tetragonal Ca$_2$TaPt$_4$Si$_3$ in P$\bar{4}$m2 by PET-OMat-S (machine-learned potential) → mean atomic volume 18 Å^3/atom
orthorhombic Rb$_4$AuI$_2$Cl in Cmmm by HSE06 → configurational energy (P2/m ordering taken as zero) 9.296 meV per atom
trigonal NbMo$_3$CN$_3$ in P3m1, (0001) in-plane biaxial strain of +2.4%, no out-of-plane cell relaxation by r2SCAN (remark: doubtful) → total energy per atom referenced to zero strain 27.14 meV per atom
cubic YPo in Fm$\bar{3}$m by SOGGA11 → density of states within about 0.2 eV of the Fermi energy 0.652 states/eV per atom, average electron speed at the Fermi level 7.162 10⁵ m/s
Pb3Hg2S4Se in I-4m2 by LDA (remark: doubtful) → effective mass of electrons 0.81 m₀
orthorhombic Ag$_2$CuInS$_4$ in Fmm2 by vdW-DF-cx → density of states within about 0.4 eV of the Fermi energy 0.616 states/eV per atom
Sc2LiCu2 in I4/mmm by HSE06 → theoretical electronic band gap 0.0 eV
tetragonal PbBiSe$_2$F in P4/nmm by r2SCAN → absorption edge at α = 10 μm⁻¹ 1.312 eV, R at 589 nm 47.94 %, 589 nm refractive index 3.780, optical constant k at λ = 589 nm 2.488, 193 nm refractive index 1.161, optical constant k at λ = 193 nm 1.804
PbSnO3 in R-3 by HSE06 (remark: doubtful: it relaxed to a cell whose proportions differ from the given one's by over 8%) → theoretical E$_g$ (direct) 4.501 eV; vs expt.: PbSnO3 (Fd-3m): band gap 2.8 eV (powder, UV-vis diffuse reflectance)
tetragonal WO$_3$ in P4/nmm, under +2.25% shear between [100] and [001] by LDA (remark: doubtful) → hole conductivity effective mass (directional harmonic mean) 1.514 m₀
Sc8Si2N2Se3S in C2/m by r2SCAN → mean atomic volume 18 Å^3/atom
tetragonal P$_2$O$_2$Te in I4/mmm by SCAN+rVV10 → density of states within about 0.2 eV of the Fermi energy 0.216 states/eV per atom
tetragonal NbF$_5$ in P4/n by r2SCAN+D3(BJ) → mean atomic volume 13 Å^3/atom; vs expt.: NbF5 (C2/m): volume 14.72 Å³/atom (diffraction)
tetragonal TiGe$_2$ in I4/mmm by PET-OMat-S (machine-learned potential) → E$_{form}$ -0.3 eV atom⁻¹
ScBi3Al2O9 in C2/m by PBEsol → mass density 8.296 g cm⁻³, mean NN distance 2.004 angstrom, lattice constant a 16.23 angstrom, unit-cell parameter b 5.423 angstrom, c 3.957 angstrom, angle between the a and c axes of the conventional cell 90.41 deg
Bi2Te3-type In2Te3 in R-3m, +2.25% uniaxial strain along [11-20] by rVV10 → theoretical electronic band gap 0.0 eV; vs expt.: unstrained In2Te3 (F-43m): band gap 1.2 eV